Calculated properties

titanium niobium germanide TiNbGe (space group I4/mmm), W replacing Nb (W_Nb), substituted fraction x = 1/10 by r2SCAN meta-GGA => a-axis length 3.774 Å, unit cell dimension c 14.23 Å, ⟨d⟩ from the doped site to its 12 NNs 2.834 Å, volume change per atom -0.456 %
cobalt silicide Co5Si3 (space group P6_3/mcm) by r2SCAN meta-GGA => a-axis length 6.606 Å, unit cell dimension c 4.628 Å
YB4 (yttrium tetraboride) (space group P4/mbm) by DFT (PBEsol) => a-axis length 7.064 Å, unit cell dimension c 3.990 Å; vs measured: a = 7.12, c = 4.04 Å (UB4 type)
calcium silver germanide Ca3Ag2Ge4 (space group C2/m) by DFT (PBEsol) => a-axis length 10.86 Å, cell parameter along the b axis 4.359 Å, unit cell dimension c 8.506 Å, density ρ 5.379 g cm⁻³, average nearest-neighbor distance ⟨dNN⟩ 2.720 Å, β angle of the conventional unit cell 106.0 deg
Ru-Ni-Cu compound Ru2Ni2Cu (space group I4/mmm) by r2SCAN meta-GGA => a-axis length 2.612 Å, unit cell dimension c 17.50 Å, density ρ 10.66 g cm⁻³, average nearest-neighbor distance ⟨dNN⟩ 2.514 Å, minimum nearest-neighbour distance 2.485 Å
Rb4CdZnSn2 (space group C2/m), In substituting for Zn, 1 in 4 by r2SCAN meta-GGA => a-axis length 8.768 Å, cell parameter along the b axis 11.38 Å, unit cell dimension c 6.538 Å, ⟨d⟩ from the doped site to its 2 NNs 2.775 Å, volume change per atom -0.057 %
Ba-Ag-Sn compound BaAg3Sn (space group I4mm), Cu replacing Ag (Cu_Ag) (5-fold site), substituted fraction x = 1/15 by r2SCAN meta-GGA => a-axis length 4.988 Å, unit cell dimension c 10.35 Å, ⟨d⟩ from the doped site to its 5 NNs 2.598 Å, volume change per atom -1.378 %
Pb7SnSe3Te5 (space group P1), Na replacing Pb (Na_Pb) (site 2 of 7), substituted fraction x = 1/14 by r2SCAN meta-GGA => a-axis length 4.464 Å, cell parameter along the b axis 7.803 Å, unit cell dimension c 15.64 Å, ⟨d⟩ from the doped site to its 6 NNs 3.177 Å, volume change per atom -1.161 %
niobium sulfide Nb3S4 (space group P6_3/m), F replacing S (F_S) (6-fold site), substituted fraction x = 1/16 by r2SCAN meta-GGA => a-axis length 9.647 Å, unit cell dimension c 3.360 Å, ⟨d⟩ from the doped site to its 6 NNs 2.649 Å, volume change per atom -0.683 %
Hf-Zr compound HfZr2 (space group P-62m), Ta replacing Zr (Ta_Zr) (next to 6 Hf and 6 Zr), substituted fraction x = 1/24 by r2SCAN meta-GGA => a-axis length 5.575 Å, unit cell dimension c 5.116 Å, ⟨d⟩ from the doped site to its 12 NNs 3.154 Å, volume change per atom -0.754 %
Hf-Pt-Sn compound HfPt9Sn2 (space group P4/mmm) by r2SCAN meta-GGA => a-axis length 4.015 Å, unit cell dimension c 12.09 Å
cadmium tin zinc oxide CdSnZnO3 (space group P2_1/m), Cu replacing Zn (Cu_Zn), substituted fraction x = 1/4 by r²SCAN+D3(BJ) => a-axis length 5.079 Å, cell parameter along the b axis 4.265 Å, unit cell dimension c 7.533 Å, ⟨d⟩ from the doped site to its 5 NNs 2.090 Å, volume change per atom -0.080 %
hafnium titanium nitride Hf3Ti4N7 (space group R3m) by r2SCAN meta-GGA => a-axis length 3.098 Å, unit cell dimension c 52.72 Å
Mg2SiO4 (magnesium orthosilicate) (space group I-42d), N replacing O (N_O), substituted fraction x = 1/24 by HSE06 hybrid DFT => a-axis length 6.980 Å, unit cell dimension c 6.540 Å, average distance from the dopant site to its nearest neighbor 1.733 Å, volume change per atom 1.296 %
A15 V3Au, Re replacing vanadium (Re_V), substituted fraction x = 1/24 by r2SCAN meta-GGA (remark: doubtful: the cells may be in different spin or electronic states, so their differences needn't come from the stated change) => a-axis length 4.861 Å, ⟨d⟩ from the doped site to its 14 NNs 2.820 Å, volume change per atom 1.321 %
cesium copper sulfide CsCu4S3 (space group P4/mmm), Mn replacing Cu (Mn_Cu), substituted fraction x = 1/16 by r2SCAN meta-GGA => a-axis length 3.946 Å, unit cell dimension c 9.777 Å, ⟨d⟩ from the doped site to its 4 NNs 2.382 Å, volume change per atom 0.802 %
MgTe (space group R-3m), As substituting for Te, 1 in 14 by r²SCAN+D3(BJ) => a-axis length 4.613 Å, unit cell dimension c 21.07 Å, ⟨d⟩ from the doped site to its 4 NNs 2.628 Å, volume change per atom -1.540 %
strontium palladium silicide SrPdSi (space group P2_13), Pt replacing Pd (Pt_Pd), substituted fraction x = 1/16 by r2SCAN meta-GGA => a-axis length 6.526 Å, ⟨d⟩ from the doped site to its 3 NNs 2.341 Å, volume change per atom -0.068 %
RbAuI4O12 (space group P1) by HSE06 hybrid DFT => a-axis length 5.774 Å, cell parameter along the b axis 7.468 Å, unit cell dimension c 8.393 Å
ordered Rb0.8K0.2F (space group I4/m) by HSE06 hybrid DFT => a-axis length 8.896 Å, unit cell dimension c 5.636 Å, density ρ 3.544 g cm⁻³, average nearest-neighbor distance ⟨dNN⟩ 2.762 Å, minimum nearest-neighbour distance 2.725 Å
M-yttrium tantalate (space group C2/c) by r2SCAN meta-GGA => a-axis length 6.995 Å, cell parameter along the b axis 10.97 Å, unit cell dimension c 5.066 Å; vs measured: b = 10.931 Å (powder X-ray diffraction, on the paper's own axes)
SrB2S4 (space group P2/m), Te replacing S (Te_S) (site 2 of 2), substituted fraction x = 1/16 by HSE06 hybrid DFT => a-axis length 5.235 Å, cell parameter along the b axis 10.42 Å, unit cell dimension c 10.38 Å, ⟨d⟩ from the doped site to its 2 NNs 2.259 Å, volume change per atom 3.005 %
gadolinium copper aluminum germanide GdCuAl4Ge2 (space group C2/m) by DFT (PBEsol) => a-axis length 7.133 Å, cell parameter along the b axis 4.121 Å, unit cell dimension c 10.43 Å, density ρ 5.276 g cm⁻³, average nearest-neighbor distance ⟨dNN⟩ 2.540 Å, mean bond length at the Cu site for 8-fold coordination 2.473 Å
WSi7C8 (space group Pm), Ge replacing C (Ge_C) (site 2 of 8), substituted fraction x = 1/16 by r2SCAN meta-GGA => a-axis length 5.527 Å, cell parameter along the b axis 3.122 Å, unit cell dimension c 10.45 Å, ⟨d⟩ from the doped site to its 4 NNs 2.176 Å, volume change per atom 5.088 %